First-principles data

compound; symmetry; system; observed; functional; remark; result
N6Zn; C2, #5; -; -; DFT-HSE06; -; "computed widest gap near the Fermi level 5.259 eV; computed gap between filled and empty levels 5.259 eV"
Y3Ni2CuAl3; P-62m; (10-10) surface, 6.0 Å film; -; DFT-HSE06; doubtful: it includes the strain energy of another functional's geometry; surface energy 1.53 J/m2
ordered Ga0.4Al0.6N; C2/m, #12; (010) surface, film 8.2 angstroms in thickness; Ga0.4Al0.6N (alloy, wurtzite, P63mc): band gap 4.72 eV (film, 295 K, optical transmission); DFT-r2SCAN; -; computed band gap 2.63 eV
InLiO6Si2 clinopyroxene; -; -; volume 11.19 Å³/atom (diffraction); DFT-HSE06; -; volume 11.3 Å³/atom